We ran PET-OMAD-S (machine-learned potential) on TaSe<sub>2</sub> (C2/m, #12) (remark: doubtful: it includes the strain energy of another functional's geometry) and found that its formation energy from the elements is -0.83 eV/atom. When InBi (Fm-3m, #225) is calculated with PET-OMat-S (machine-learned potential) (remark: without LO-TO splitting), the maximum zone-center phonon frequency (no LO-TO splitting) is 80 cm-1. When In<sub>2</sub>GaSb<sub>3</sub> (Imm2, #44) is calculated with DFT-r2SCAN, the incompressibility is 46 GPa. When AlTaO<sub>4</sub> (P2/c, #13) is calculated with DFT-r2SCAN, the computed band gap E<sub>g</sub> is 4.20 eV. When a sheet of AuGaSeTe is calculated with DFT-r2SCAN, the density of states within about 0.2 eV of the Fermi energy is 0.589 states/eV per atom. We ran PET-OMat-S+D3(BJ) (machine-learned potential) on WMoS<sub>3</sub>Te (P3m1, #156) (+3% (0001) biaxial strain, out-of-plane dimension fixed) (remark: without LO-TO splitting) and found that its maximum zone-center phonon frequency (no LO-TO splitting) is 432 cm-1. When Ba2Si3 (Imm2) is calculated with DFT-PBE, the lowest optical-branch frequency at the BZ center (negative for an imaginary mode) is 70.38 cm-1. We ran DFT-PBEsol on Mg3GaN (Pm-3m) and found that its incompressibility is 78 GPa. We ran DFT-PBE on rock salt NiO (-2% isotropic strain within the (110) plane) and found that its mean atomic volume is 9.2 Å³/atom. In the lab, unstrained NiO (Fm-3m) shows a volume of 9.11 Å³/atom (diffraction). When Ni<sub>3</sub>Fe (Pmmn, #59) (+2% isotropic strain within the (001) plane) is calculated with EAM (force field), the strain energy per atom is 9.278 meV per atom and the mean in-plane stress σ<sub>∥</sub> (positive = tensile) is 6.434 GPa. When LuH<sub>2</sub>Cl (P6/mmm, #191) is calculated with DFT-PBE, the G<sub>VRH</sub> is 29.22 GPa, the Young's modulus (Voigt–Reuss–Hill average) is 75.65 GPa, the elastic stiffness constant C<sub>11</sub> is 125.0 GPa, the elastic stiffness constant C<sub>12</sub> is 34.71 GPa, the elastic stiffness constant C<sub>13</sub> is 0.61 GPa and the elastic stiffness constant C<sub>33</sub> is 241.3 GPa. When HgCuSTe (P3m1, #156) is calculated with DFT (LDA), the lowest optical-branch frequency at the BZ center (negative for an imaginary mode) is 35.88 cm-1.